Computed values

BaBrO2Tl (P4mm, No. 99) | r2SCANh | ρ: 6.26 g cm⁻³ | signed distance to the hull of all other phases (positive above): 121 meV per atom
Cl2Cr (I4_1/amd, No. 141) | r2SCAN+U | max. atomic moment: 3.45 μB | magnetisation μ0M: 0.00 T | min(E_non-FM) − EFM: -12 meV per magnetic atom; vs experiment: Cl2Cr (distorted rutile, Pnnm): ordered moment 3.86 μB (for Cr)
ordered Cs0.5Rb0.5Sn (C2/c, No. 15) | r2SCAN | cell volume per atom: 46.9 A^3/atom
Na2Ti3Br8 (R3m) | r2SCAN+rVV10 | max. atomic moment: 1.43 μB | magnetisation μ0M: 0.00 T | min(E_non-FM) − EFM: -136 meV per magnetic atom
Cs2CeI6 (Fm-3m) | r2SCAN+rVV10 | formation energy: -1.58 eV/atom
Li3BN2 (P42/mnm) | r2SCAN | cell volume per atom: 9.3 A^3/atom; vs experiment: volume 9.45 Å³/atom (diffraction)
Eu2H6NaRe (Fm-3m, No. 225) | r2SCAN | net magnetization: 1.40 μB/atom
Cl9N3Tc3W (Cm, No. 8) | r2SCAN+U+rVV10 | max. atomic moment: 1.05 μB | magnetisation μ0M: 0.00 T | min(E_non-FM) − EFM: -54 meV per magnetic atom
AsCd4Se4Tl (Imm2, No. 44) | r2SCAN+rVV10 | cell volume per atom: 28.8 A^3/atom
Na6TiI8 (Fm-3m) | r2SCAN (remark: the magnetic order is undecided) | net magnetization: 0.13 μB/atom
I2La (R-3m, No. 166) | r2SCAN+rVV10 | net magnetization: 0.00 μB/atom
Al2SSe2 (Imm2, No. 44) | HSE06 | calculated VBM–CBM gap: 3.18 eV
NaO3Ta (Cmcm, No. 63) | r2SCAN | calculated VBM–CBM gap: 2.95 eV; vs experiment: NaO3Ta (perovskite, Pnma): band gap 3.96 eV
Ba2InO3Cl (P4/nmm) | HSE06 | calculated VBM–CBM gap: 3.40 eV
Br4RbTl3 (P3m1, No. 156) | r2SCAN | ρ: 5.31 g cm⁻³ | signed distance to the hull of all other phases (positive above): 38 meV per atom | cohesive energy per atom: 2.73 eV/atom
As2Zr (Pnma, No. 62) | r2SCAN | ρ: 6.95 g cm⁻³ | signed distance to the hull of all other phases (positive above): -71 meV per atom | cohesive energy per atom: 4.77 eV/atom | D(EF): 0.12 per eV per atom